DFT results

We ran r²SCAN on a (110) slab of cubic IrCrTi2 (Fm-3m) (8.6-Å-thick slab) and found that its magnetic moment per atom is 0.55 μB/atom.

We ran HSE06 on tetragonal FeCr4Nb5 (P4/mmm) and found that its magnetic moment per atom is 0.35 μB/atom.

When a (11-20) slab of rhombohedral Al4AgNi3 (R3m) (5.4-Å-thick slab) is calculated with PBEsol, the magnetic moment per atom is 0.20 μB/atom.

We ran PBEsol on a (010) slab of M-gadolinium niobate (11.0-Å-thick slab) and found that its magnetic moment per atom is 1.17 μB/atom.

When a (010) slab of honeycomb layered Na3SbCo2O6 (9.1-Å-thick slab) is calculated with HSE06, the magnetic moment per atom is 0.50 μB/atom.

We ran PBEsol on a (100) film of EuTiO3Cl (about 9 Å thick, with S for the outermost O) and found that its magnetic moment per atom is 1.00 μB/atom.

When cubic GdMg3 (Fm-3m) is calculated with TASK (remark: not the ground state), the magnetic moment per atom is 1.89 μB/atom.

We ran MS-PBEl on the (10-11) surface of Rh2Co3 (R-3m) (8.9 Å film) and found that its magnetic moment per atom is 1.45 μB/atom.

When trigonal Mn4NbZr (P-3m1) is calculated with HSE06, the magnetic moment per atom is 1.76 μB/atom.

We ran PBEsol on a (010) slab of orthorhombic europium trifluoride (10.5-Å-thick slab) and found that its magnetic moment per atom is 1.50 μB/atom.

We ran PBEsol on monoclinic VK2Br6 (C2/m) and found that its magnetic moment per atom is 0.11 μB/atom.

When monoclinic SnFeMnF6 (C2) is calculated with LDA, the magnetic moment per atom is 1.00 μB/atom.

When a (110) slab of tetragonal Al3PdCo2 (P4/mmm) (7.9-Å-thick slab) is calculated with PBEsol, the magnetic moment per atom is 0.14 μB/atom.

We ran optB88-vdW on cubic Cr5MgTe8 (F-43m) and found that its magnetic moment per atom is 1.14 μB/atom.

When a (10-11) slab of rhombohedral ZnNi4 (R-3m) (6.5-Å-thick slab) is calculated with PBEsol, the magnetic moment per atom is 0.40 μB/atom.

When a (111) slab of cubic NiCo3 (Pm-3m) (10.0-Å-thick slab) is calculated with LDA, the magnetic moment per atom is 1.37 μB/atom.

We ran PBEsol on a (11-20) slab of rhombohedral Cu3Ni3Co (R3m) (4.9-Å-thick slab) and found that its magnetic moment per atom is 0.53 μB/atom.

We ran HISS on hexagonal PbCuEr (P6_3mc) and found that its magnetic moment per atom is 1.01 μB/atom.

We ran r²SCAN on tetragonal dicobalt boride (I4/mcm) and found that its magnetic moment per atom is 0.87 μB/atom. Experiment gives it a net moment of 0.54 μB/atom (at a low temperature, by magnetometry, on a single crystal).

When a (010) slab of orthorhombic barium manganese fluoride (Cmc2_1) (15.1-Å-thick slab) is calculated with PBEsol (remark: not the ground state), the magnetic moment per atom is 0.83 μB/atom.

When a (111) slab of cubic In3Ho (Pm-3m) (5.3-Å-thick slab) is calculated with PBEsol+SOC, the magnetic moment per atom is 0.84 μB/atom.

We ran r²SCAN on monoclinic CrTa2S5Se (Cm) and found that its magnetic moment per atom is 0.22 μB/atom.

We ran vdW-DF-cx+U+SOC on trigonal uranium(V,VI) oxide (P-31m) and found that its magnetic moment per atom is 0.10 μB/atom.

We ran r²SCAN on ErTl (Pm-3m) and found that its magnetic moment per atom is 1.43 μB/atom.

When a (010) slab of monoclinic MnBSi (P2_1/m) (4.3-Å-thick slab) is calculated with r²SCAN (remark: doubtful), the magnetic moment per atom is 0.41 μB/atom.

We ran PBEsol on NaCl-type plutonium monobismuthide (remark: not the ground state) and found that its magnetic moment per atom is 2.53 μB/atom.

We ran r²SCAN+D3(BJ) on a freestanding sheet of tetragonal FeMnS2 (P-4m2) (4-layer slab) and found that its magnetic moment per atom is 1.82 μB/atom.

When trigonal FeSrO6I (P312) is calculated with r²SCAN (remark: not the ground state; doubtful: two programs disagree under PBEsol), the magnetic moment per atom is 0.56 μB/atom.

We ran rMS-RPBEl on tetragonal Fe4ZrGe2 (P4_2/mnm) and found that its magnetic moment per atom is 0.62 μB/atom.

When a (110) slab of cubic IrRuMnNb (F-43m) (6.5-Å-thick slab) is calculated with vdW-DF, the magnetic moment per atom is 0.95 μB/atom.

When a (110)-oriented slab of IrMnTaTi (roughly 9 Å in thickness, outermost Ir sites occupied by Co) is calculated with PBEsol, the magnetic moment per atom is 0.05 μB/atom.

When monoclinic VTiTa4O12 (Cm) is calculated with PBEsol, the magnetic moment per atom is 0.16 μB/atom.